DFT results

Within PBEsol, Cd2SSe (P3m1) (P3m1 order with 50% unlike pairs) is found to have an average volume per atom of 26.3 A^3/atom. Within MACE-MPA-0 (machine-learned potential), MoCo2 (Fd-3m) is found to have an average volume per atom of 12.0 A^3/atom. Within optB88-vdW, Bi2O2Te (R3m) is found to have an average volume per atom of 22.6 A^3/atom. Within PBEsol, ordered Ga0.75Al0.25P (P3m1) (-1% strain applied along the [0001] axis) is found to have an average volume per atom of 20.0 A^3/atom. Within LDA, ordered Sn0.3Ge0.4Si0.3 (Cm) is found to have an average volume per atom of 23.9 A^3/atom. In2PAs (P-4m2) was studied in SevenNet-l3i5 (machine-learned potential), where its average volume per atom equals 28.0 A^3/atom. Within PET-OMat-S+D3(BJ) (machine-learned potential), ScGaO3 (C2/m) (-1% strain applied along the [100] axis) is found to have an average volume per atom of 11.9 A^3/atom. Within PBE, V8CN (P4/mmm) (at a pressure of 3 GPa) is found to have an average volume per atom of 12.2 A^3/atom. Within rev-vdW-DF2, alpha-GeS is found to have an average volume per atom of 20.9 A^3/atom. In the lab, GeS (Pnma) shows a volume of 20.48 Å³/atom (diffraction). ordered Cd0.5Zn0.5Te (P3m1) was studied in LDA, where its average volume per atom equals 30.4 A^3/atom. Y3ScCu4 (Im-3m) ((111) in-plane biaxial strain of +0.5%) was studied in PBE, where its average volume per atom equals 20.3 A^3/atom. Within PBE, Ni2TeCS2 (P21) (+1% biaxial strain in the (001) plane) is found to have an average volume per atom of 16.1 A^3/atom. CoNi3Ge4 (R3) was studied in MACE-MPA-0 (machine-learned potential), where its average volume per atom equals 12.8 A^3/atom. Within r²SCAN, ordered Hf1.5Ti0.5NbN3 (P-3m1) ((0001) in-plane biaxial strain of -0.75%) is found to have an average volume per atom of 10.9 A^3/atom. Within GFN1-xTB (tight binding), ordered Ge0.4Si0.6 (Imm2) is found to have an average volume per atom of 22.9 A^3/atom. Within MACE-MPA-0 (machine-learned potential), ordered KMnP0.5As0.5 (P4mm) (remark: doubtful: it relaxed to a cell whose proportions differ from the given one's by over 8%) is found to have an average volume per atom of 26.9 A^3/atom. ordered Hf0.75Zr0.25O2 (I-42m) was studied in SevenNet-l3i5+D3(BJ) (machine-learned potential), where its average volume per atom equals 11.2 A^3/atom. Within PBE, Co (I4/mmm) is found to have an average volume per atom of 11.1 A^3/atom. In the lab, Co (Fm-3m) shows a volume of 11.13 Å³/atom (291 K, diffraction). Within MACE-MPA-0 (machine-learned potential), rutile TiO2 (P42/mnm) (-2% uniaxial strain along [001]) is found to have an average volume per atom of 10.6 A^3/atom. Experiment gives unstrained TiO2 (P42/mnm) a volume of 10.40 Å³/atom (diffraction). Within LDA, Sr2BiTaO6 (I4/m) is found to have an average volume per atom of 14.2 A^3/atom. rock-salt MgSe (Fm-3m) (+1.5% uniaxial strain along [110]) was studied in PBE, where its average volume per atom equals 21.1 A^3/atom. Within r²SCAN, RuMoCN (P6_3mc) is found to have an average volume per atom of 10.4 A^3/atom. ordered Ga0.5Al0.5As (P-4m2) was studied in PET-OMAD-S+D3(BJ) (machine-learned potential), where its average volume per atom equals 22.1 A^3/atom. Within rVV10, Ga2NI (P3m1) is found to have an average volume per atom of 22.5 A^3/atom. ordered WS1.5Se0.5 (Imm2) was studied in rev-vdW-DF2, where its average volume per atom equals 18.7 A^3/atom. Within SevenNet-l3i5 (machine-learned potential), In2ZrN2S2 (P-6m2) (at a pressure of 8 GPa) is found to have an average volume per atom of 17.0 A^3/atom. Within PET-OMat-S (machine-learned potential), NbWAs2P2 (Cm) (+3% uniaxial strain along [001]) is found to have an average volume per atom of 17.1 A^3/atom. Within PET-MAD-S 1.6 (machine-learned potential), SnGePb6 (P-42m) (+1.5% biaxial strain in the (001) plane) is found to have an average volume per atom of 38.6 A^3/atom. Sn3N4 (I-43d) was studied in PBEsol, where its average volume per atom equals 14.6 A^3/atom. Within rVV10, 2H-WSe2 (P63/mmc) is found to have an average volume per atom of 21.5 A^3/atom. Measurements on it find a volume of 20.26 Å³/atom (diffraction). Ga3AlP2As2 (Amm2) was studied in revPBE, where its average volume per atom equals 22.9 A^3/atom. Within PBE, WMn3Co4P4 (Pm) is found to have an average volume per atom of 11.6 A^3/atom.